First-principles data

crystal & symmetry & functional & calculated band gap [eV] & measured \\
\hline
potassium tantalum arsenide K$_7$TaAs$_4$ & Pmn2$_1$ & HSE06 hybrid DFT & 1.88 & band gap 1.8 eV \\